Q: What does r²SCAN give for AlBa4Si3 (C2/m)?
A: The cell volume per atom is 33.2 Å3/atom.

Task: estimate the r²SCAN+rVV10 result for NbSbO4 (Cc).
Answer: cell volume per atom 13.5 Å3/atom
When NbSbO4 (Pna21) is measured, the volume is 13.47 Å³/atom (diffraction).

Q: What does GGA-PBEsol give for K5Rb2BH4 (I-4m2)?
A: The cell volume per atom is 43.7 Å3/atom.

Task: estimate the r²SCAN result for Al3MgSr2 (P63/mmc).
Answer: cell volume per atom 25.1 Å3/atom

Task: estimate the GGA-PBEsol result for Pt2ScLu (Fm-3m).
Answer: cell volume per atom 18.4 Å3/atom

Q: What does r²SCAN give for Ni4YB4 (P42/n)?
A: The cell volume per atom is 10.4 Å3/atom.

Task: estimate the HSE06+D3 result for ZrP2S6 (P42/m).
Answer: cell volume per atom 22.5 Å3/atom

Q: What does r²SCAN give for ThCo2B2C (I4/mmm)?
A: The cell volume per atom is 11.2 Å3/atom.